Computed values

ε-titanium monoxide, (0001) in-plane biaxial strain of +4.5%, no out-of-plane cell relaxation by r²SCAN → lowest zone-centre optic mode frequency (negative when imaginary) 237.9 1/cm
Mg3ZnSi2O8 (space group Cm, #8) by r²SCAN (remark: doubtful) → hole effective mass (harmonic mean over directions) 2.112 m_e
NaAlSe2 (space group C2), -2.4% uniaxial strain along [010] by r²SCAN → lowest zone-centre optic mode frequency (negative when imaginary) 53.79 1/cm, average ε∞ 2.861, orientationally averaged refractive index in the long-wavelength limit 1.691
Mg3Pt6CoNi2 (space group C2/m, #12) by r²SCAN → ρ 13.83 g/cc, average nearest-neighbor distance 2.660 angstrom, lattice parameter a 8.008 angstrom, length of lattice vector b 7.067 angstrom, cell length c 6.339 angstrom, β angle of the conventional unit cell 108.2 degrees
Cu2AgZn (space group P4mm, #99) by PET-MAD-S 1.6 (machine-learned potential) → G_VRH 33.04 GPa, E_Hill 90.01 GPa, C11 154.8 GPa, C12 78.89 GPa, C13 103.3 GPa, C33 110.1 GPa
Cu5Al3 (space group Cmmm, #65) by GGA-PBEsol → E_form -0.2 eV/atom
Hf2NS (space group P6_3/mmc, #194) by GGA-PBEsol (remark: without LO-TO splitting) → highest phonon wavenumber at q = 0 (without LO–TO splitting) 558 1/cm
Ta2W2MoN5 (space group P3m1) by GGA-PBEsol → E_form -0.7 eV/atom
SbRh3 (space group Pm-3m, #221), under biaxial strain of -1.2% in the (001) plane by GGA-PBEsol (remark: without LO-TO splitting) → highest phonon wavenumber at q = 0 (without LO–TO splitting) 245 1/cm
NbZrMo4 (space group F-43m) by MS2 → E_form 0.0 eV/atom
InGa2AlO6 (space group R-3, #148), (0001) in-plane biaxial strain of +1.5%, no out-of-plane cell relaxation by DD-RSH-CAM → computed electronic band gap 5.6 eV
CaZn2Bi2 (space group C2/m) by optB86b-vdW → density of states within about 0.4 eV of the Fermi energy 0.098 states/eV per atom
K2Li2SnTe4 (space group Fmm2), +1.2% biaxial strain in the (001) plane by MACE-MPA-0+D3(BJ) (machine-learned potential) → average volume per atom 31 A^3/atom
Rb2PdH2 (space group I4/mmm, #139) by DFT-LDA → average volume per atom 21 A^3/atom
CrMoRu (space group Imma, #74) by r²SCAN → ρ 10.01 g/cc, average nearest-neighbor distance 2.547 angstrom, lattice parameter a 4.807 angstrom, length of lattice vector b 5.015 angstrom, cell length c 6.856 angstrom, Cr–neighbour distance averaged over the 6 closest atoms 2.428 angstrom
SP2O6F2 (space group P-3, #147) by DFT-LDA → hole effective mass (harmonic mean over directions) 3.908 m_e
Sc5AlN6 (space group Pmmm, #47) by TPSSh → computed direct gap Eg,dir 0.838 eV
Ti3FeIrGa3 (space group P-6, #174) by GGA-PBEsol → density of states within about 0.4 eV of the Fermi energy 0.561 states/eV per atom, G_VRH 76.99 GPa, E_Hill 198.7 GPa, max. Γ phonon freq. (computed cell) 302.5 1/cm, mixing energy relative to Ti3Ir2Ga3 and Ti3Fe2Ga3 in the P-62m structure -12.26 meV atom⁻¹, Hill-averaged Poisson ratio 0.290
ZnTe (space group P3m1) by r²SCAN → average volume per atom 29 A^3/atom [observed: ZnTe (F-43m): volume = 28.22 Å³/atom (diffraction)]
K2PtS2 (space group Cmc2_1, #36) by r²SCAN → average volume per atom 25 A^3/atom [observed: K2PtS2 (Immm): volume = 23.82 Å³/atom (diffraction)]
Sr2CaZn (space group P4mm) by PBEsol+D3(BJ) → density of states within about 0.2 eV of the Fermi energy 0.945 states/eV per atom, mean Fermi velocity ⟨vF⟩ 3.294 10⁵ m/s
Ra2YMoO6 (space group Fm-3m, #225) by r²SCAN → density of states within about 0.2 eV of the Fermi energy 0.393 states/eV per atom
Ti2NbAl9 (space group Fmmm, #69) by BEEF-vdW → average volume per atom 16 A^3/atom
Fe2PtPd (space group P4/mmm, #123) by EAM (force field) → C44 91.03 GPa, Hill-averaged Poisson ratio 0.370, longitudinal acoustic velocity (polycrystalline average) 4.504 km s⁻¹, transverse sound velocity vt of the polycrystalline aggregate 2.049 km s⁻¹, elastic Debye temperature θD 292.5 K